DFT results

LC-ωPBE gives YScIn2N4 in P4mm a calculated band gap of 6.38 eV.
r²SCAN predicts that Ba2SrCu3O6 in C2/m (+0.8% biaxial strain in the (100) plane) has a lowest zone-centre optic mode frequency (negative when imaginary) of 104.7 cm^-1.
PBEsol predicts that CsYS2O8 in P-3m1 (remark: doubtful) has a hole eff. mass (directional harmonic avg.) of 3.922 m_e.
PBEsol predicts that BaInAlGe2 in P3m1 (remark: doubtful) has a phonon-limited basal-plane resistivity at 300 K of 55.19 μΩ-cm, a phonon-induced electrical resistivity in the c direction at 300 K of 131.1 μΩ-cm, a λ_ep of 0.214 and an electron mean free path λ (300 K) of 12.53 nm.
r²SCAN+rVV10 gives Ta2Ni4Al3Ge3 in I4/mmm an atomic volume of 13.3 Å^3/atom.
HSE06 predicts that Mg2GeSiP4 in I-4 (lattice fixed to that of Mg2SnSiP4) has a calculated band gap of 2.30 eV.
HSE06 predicts that Mn2Ge in I4/mmm (remark: doubtful) has an atomic volume of 17.7 Å^3/atom.
In experiments on unstrained CuAlO2 (R-3m), the volume is 10.04 Å³/atom (diffraction). rigid-ion Morse (force field) predicts that delafossite cuprous aluminate in R-3m (uniaxially strained by -1% along [0001]) has an atomic volume of 9.8 Å^3/atom.